Simulation summary

r²SCAN+rVV10 gives Sb replacing Zn (Sb_Zn) in Rb3ZnH5 (rubidium zinc hydride) in I4/mcm (1 in every 4 substituted) a total magnetization of the cell of 1 μB and a maximum local spin moment of 0.232 μB.

PET-OMat-S (machine-learned potential) gives a neutral N interstitial in TiCuAl4 in I4/mmm (24-atom cell, from the pure elements) an E_f of -1.38 eV.

AM05 predicts that a neutral As vacancy (V_As) (site 5 of 7) in InGa5AlAs7 (indium gallium aluminum arsenide) in R3m (42-atom simulation cell) (remark: doubtful) has a calculated largest gap near EF of 0.469 eV.

DFT-r2SCAN gives the (010) surface plane of V2IrTe6 (vanadium iridium telluride) in C2/m (7.9 Å slab) a DOS within ~0.2 eV of EF of 0.482 states/eV per atom, a spin polarization near the Fermi level of 55.10 % and a maximum local spin moment of 2.102 μB.

r²SCAN+D3(BJ) gives a neutral W vacancy (site 3 of 3) in Ta5NbW3Ru3 in Pm (24-atom cell) (remark: doubtful: the average over energy may be far from the value at the Fermi level itself, and can even change the other way) a DOS within ~0.4 eV of EF of 0.427 states/eV per atom.

optB88-vdW gives the (101) surface of Nb4GaGe in P4/mcc (8.0 Å film) a DOS within ~0.2 eV of EF of 0.880 states/eV per atom.

DFT-r2SCAN gives Ge substituting for Al (next to 6 Al and 6 Ti) in Ti2Al3 in P4/m (1 in 24) a lattice parameter a of 6.286 Å, a cell length c of 4.014 Å, a mean dopant–neighbour distance over the 12 closest atoms of 2.825 Å and a change in average atomic volume of -0.220 %.

DFT-r2SCAN gives the (10-10) surface of RuCo3 in P-3m1 (6.7 Å film) a mean nearest-neighbour (NN) spacing of 2.434 Å, a film thickness measured between the outermost atomic centers of 5.308 Å and a closest atom–atom distance of 2.384 Å.

DFT-HSE06 predicts that Ga replacing In (Ga_In) in yttrium indate in Pnma (25% Ga-doped) has a calculated largest gap near EF of 4.454 eV and a calculated E_LUMO − E_HOMO of 4.454 eV. As measured, undoped YInO3 (P63cm) has a band gap of 3.8 eV (powder, diffuse reflectance edge).

DFT-PBEsol gives Ti replacing vanadium (Ti_V) in trirutile VTa2O6 (1 in every 4 substituted) (remark: not the ground state; doubtful: the moment doesn't fit the electron count, so bands are partly filled on this k-mesh) a total magnetization of the cell of 9.637 μB and a maximum local spin moment of 1.895 μB.

r²SCAN+D3(BJ) predicts that H replacing O (H_O) (next to 1 Ga and 2 Sc) in ScGaO3 (scandium gallium oxide) in C2/c (1 in every 24 substituted) has a total magnetization of the cell of 1 μB and a maximum local spin moment of 0.130 μB.

DFT-r2SCAN gives IrCo8 intermetallic in I4/mmm a mean atomic volume of 11.4 Å³/atom.

DFT-r2SCAN predicts that the (010) surface plane of AgLaSrSTe2 in Cmcm (14.4 Å slab) has an IP of 3.96 eV.

DFT (LDA) gives WC-type tantalum(III) nitride a mean atomic volume of 10.4 Å³/atom. Experiment gives it a volume of 10.78 Å³/atom (diffraction).

MS-B86bl predicts that an ultrathin sheet of ZrSnTe4 (zirconium tin telluride) in Cmc21 (1 monolayer) has an IP of 4.61 eV.

SOGGA gives the (010) surface plane of RbKN4 (rubidium potassium nitride) in C2/m (8.9 Å slab) a calculated energy band gap of 0.00 eV.